Computed values

According to SevenNet-0 (machine-learned potential), AlScB2N4 (P3m1) (remark: without LO-TO splitting) has an ω_max(Γ) of 1173 cm-1.
At the PBE+D3(BJ) level, VZrHf2Se8 (P-3m1) ((0001) in-plane biaxial strain of -1%) shows a unit-cell parameter a of 3.613 angstrom, a unit cell dimension c of 23.95 angstrom, a mass per unit volume of 6.936 g/cm³, a nearest-neighbor distance averaged over all atoms of 2.624 angstrom, a smallest first-neighbour distance of selenium of 2.535 angstrom and a distance from Se to its farthest first-shell neighbor of 2.663 angstrom.
At the LAK level, Ta2HfC3 (C2/m) shows a computed Eg of 0.0 eV.
At the PBE+D3(BJ) level, 6H-CdI2 (P-3m1) (-3% biaxial strain in the (0001) plane) shows a V/N of 34 Å^3/atom. In the lab, unstrained CdI2 (P3m1) shows a volume of 35.47 Å³/atom (diffraction).
At the PBEsol level, Au2Mg (Fd-3m) shows a mass per unit volume of 12.28 g/cm³, a nearest-neighbor distance averaged over all atoms of 2.870 angstrom, a unit-cell parameter a of 7.676 angstrom and a ⟨dNN⟩ (Au site, 6-fold coordination) of 2.714 angstrom.
According to PBEsol, W2ZnCdO8 (P2) (remark: doubtful) has a conduction-band effective mass of 1.88 m₀.
According to PBE+D3(BJ), ZrSe2 (P-3m1) has a minimum optical phonon frequency ω_min at the Γ point (imaginary modes negative) of 108.4 cm-1.
According to HSE06, Ge2C (Fd-3m) has a computed Eg of 0.0 eV.
At the r2SCAN level, ReWS4 (P-6m2) shows a net spin moment of 0.1 μB per atom.
According to LDA, AuO2 (Fmmm) ((001) in-plane biaxial strain of -1.5%) has a V/N of 14 Å^3/atom.
At the Stillinger-Weber (force field) level, HgZn2SeTe2 (I-4m2) (remark: without LO-TO splitting) shows an ω_max(Γ) of 304 cm-1.
At the LDA level, Co4Nb3Ti (P4/mmm) ((001) in-plane biaxial strain of +1%) shows a net spin moment of 0.1 μB per atom.
At the r2SCAN level, beta-Ag2Te shows a smallest first-neighbour distance of tellurium of 2.870 angstrom and a distance from Te to its farthest first-shell neighbor of 3.185 angstrom.
According to LDA, ZrHfSiGe (Pm) ((001) in-plane biaxial strain of +1%) has a DOS near EF (about ±0.2 eV) of 0.309 states/eV per atom.
According to PET-OMat-S (machine-learned potential), Mo (Im-3m) has a compression modulus of 246 GPa. In experiments on it, the bulk modulus is 261 GPa (bcc).
At the PBEsol level, ZnBa2Sb2 (Ibam) ((001) in-plane biaxial strain of +0.5%) shows a computed minimum vertical band gap of 0.460 eV.
At the GW (G0W0 from PBE) level, ZrHfO4 (P-4m2) ((001) in-plane biaxial strain of -1.5%) shows a computed minimum vertical band gap of 6.073 eV.
At the HSE06 level, a nanosheet of InGaSe3 shows a conduction band minimum below the vacuum level of 5.8 eV.
According to r2SCAN, SnHfZnMgO6 (R3) has a computed Eg of 3.9 eV.
At the r2SCAN level, a nanosheet of BN (under an in-plane biaxial strain of +1%) shows a conduction band minimum below the vacuum level of 0.8 eV.
According to SevenNet-0+D3(BJ) (machine-learned potential), ZrHfSe4 (I41/a) has a ΔEf of -1.2 eV atom⁻¹.
At the RPBE level, β-CsCl (remark: without LO-TO splitting) shows an ω_max(Γ) of 70 cm-1. Experiment gives CsCl (Pm-3m) a highest zone-centre phonon of 101 cm⁻¹ (film, far-infrared transmission).
According to HSEsol, CuK2F4 (I4/mmm) (remark: not the ground state) has a net spin moment of 0.0 μB per atom.
According to WC, Ti2SrBaO6 (Cm) has a conduction-band effective mass of 0.68 m₀.
According to rev-vdW-DF2, PbTiCSe (R3m) (+1.5% biaxial strain in the (0001) plane, other dimensions held) has a nearest-neighbor distance averaged over all atoms of 2.169 angstrom, a smallest first-neighbour distance of titanium of 1.849 angstrom and a distance from Ti to its farthest first-shell neighbor of 1.849 angstrom.
At the PBE+D3(BJ) level, MoW2S4Se2 (P3m1) (under uniaxial strain of +2% in the [0001] direction, other dimensions fixed) shows a hole effective mass (harmonic mean over directions) of 0.822 m₀, a strain energy of 1.023 meV per atom and a uniaxial normal stress (compression negative) of 1.012 GPa.
At the PBEsol level, Nb6InPb (Pm-3) (+1.5% biaxial strain in the (001) plane) shows a mass per unit volume of 9.790 g/cm³, a nearest-neighbor distance averaged over all atoms of 2.685 angstrom, a smallest first-neighbour distance of indium of 2.937 angstrom, a distance from In to its farthest first-shell neighbor of 2.976 angstrom and a perpendicular strain ε⊥ along the (001) normal of -1.421 %.
According to r2SCAN, PtRhCs4F12 (P-3m1) has a largest local magnetic moment (spin contribution) of 0.601 Bohr magnetons.
According to PBE, Nb2TaZrHfN5 (Imm2) (under +2.4% shear between [001] and [100]) has a DOS near EF (about ±0.2 eV) of 0.388 states/eV per atom, a strain energy of 4.029 meV per atom and a shear stress σs of 4.877 GPa.
According to PBE, AlNiCo (I4mm) (remark: doubtful: it includes the strain energy of another functional's geometry) has a ΔEf of -0.3 eV atom⁻¹.
According to PBEsol, YHfZr3AlN2 (P3m1) (at 5 GPa) has a unit-cell parameter a of 3.198 angstrom, a unit cell dimension c of 15.13 angstrom, a mass per unit volume of 7.386 g/cm³, a nearest-neighbor distance averaged over all atoms of 2.434 angstrom, a smallest first-neighbour distance of nitrogen of 2.199 angstrom and a distance from N to its farthest first-shell neighbor of 2.259 angstrom.
According to PBE+D3(BJ), Be2BiBr (P3m1) has a ΔEf of 0.3 eV atom⁻¹.